DFT results

formula & symmetry & case & experimental value & method & remark & result \\
\hline
Lu2Te4O11(101) surface & C2/c, no. 15 & against: InP & - & r2SCAN & - & semilocal ionisation energy 5.87 eV; semilocal electron affinity 2.00 eV \\
Mn3As & Cmcm, no. 63 & - & - & r2SCAN & - & largest atomic moment 3.93 μB; magnetisation 0.00 T; size of the spin polarisation at Fermi level 0.00 % \\
BaPdIn6 & P4/mmm, no. 123 & - & - & r2SCAN & - & bulk modulus 53 GPa \\
kesterite Cu2ZnGeTe4(100) surface & - & - & - & r2SCAN+rVV10 & a learned potential puts a cut that couldn't be used 0.13 J/m² lower & semilocal electron affinity 4.36 eV; semilocal ionisation energy 4.55 eV \\
TlZnF3 & Pm-3m, no. 221 & - & - & a hybrid's calculation of manganese's light (HSE06 ΔSCF on r2SCAN+U's structure, scaled to measurement) & - & energy of Mn²⁺'s emission 2.248 eV \\
defect chalcopyrite ZnGa2Te4 & I-4, no. 82 & neutral Te monovacancy, Te-rich & - & r2SCAN & - & formation energy 2.36 eV \\
Ho2TeS2(010) surface & Immm, no. 71 & - & - & r2SCAN & - & surface energy 0.45 J/m² \\
iridarsenite (IrAs2) & P2_1/c, no. 14 & (100) surface plane & - & RPBE & - & adsorption energy of CO by RPBE -1.18 eV \\
Ag16Cd7AuSi8O32 & P1, no. 1 & - & - & r2SCAN & - & volume 13.6 Å³ per atom \\
Sc6SbS5 & C2/m, no. 12 & - & - & r2SCAN & - & bulk modulus 96 GPa \\
KWSbO6 & Ima2, no. 46 & - & - & HSE06 & - & calculated least direct gap 4.65 eV; calculated band gap with spin-orbit coupling 4.42 eV \\
Cr2Ta2O11 & R-3m, no. 166 & - & - & r2SCAN+U+rVV10 & - & formation energy -2.26 eV per atom \\
Li2AgIn2 & R-3m & - & - & r2SCAN & - & density 6.25 g/cm³; energy above competing phases 33 meV/atom; cohesive energy 2.45 eV/atom; states at Fermi level 0.22 per eV per atom \\
MnNi3Ga & Cmmm, no. 65 & - & - & r2SCAN & - & mean surface energy of the equilibrium shape 1.904 J/m²; flatness of the equilibrium shape 1.05; elongation of the equilibrium shape 1.02; sphericity of the equilibrium shape 0.92; formation energy of a 5 nm particle -0.129 eV per atom \\
pyrochlore La2Ti2O7 & - & - & La2Ti2O7 (P21): optical gap 4.0 eV & HSE06 & - & calculated band gap 4.43 eV \\
PaTiTc2 & Fm-3m, no. 225 & - & - & r2SCAN & - & formation energy -0.36 eV per atom \\